WC gives In3Rh4Sc (space group Pmmm, No. 47) (remark: doubtful: it includes the strain energy of another functional's geometry) a ΔEf of -0.6 eV atom⁻¹.
rVV10 predicts that C5H5BO4 (space group P21/c) (+1.2% biaxial strain in the (001) plane) has a calculated minimum direct energy gap of 2.393 eV.
GGA-PBEsol predicts that ZrGdSb (space group I4/mmm, No. 139) (P = 4 GPa) has a mean atomic volume of 24 Å^3/atom.
OFR2 predicts that Au4Cr (space group I4/m, No. 87) (++− spin pattern) has a density of states within about 0.4 eV of the Fermi energy of 0.445 states/eV per atom, a near-EF spin polarization of 9.49 %, a largest on-site spin moment of 3.672 μB and a relative energy (ferromagnetic start = 0) of -26.65 meV per Cr atom. In experiments on Au4Cr (Au4X structure, I4/m), the ordered moment is 3.2 μB (for Cr, literature magnetic measurement).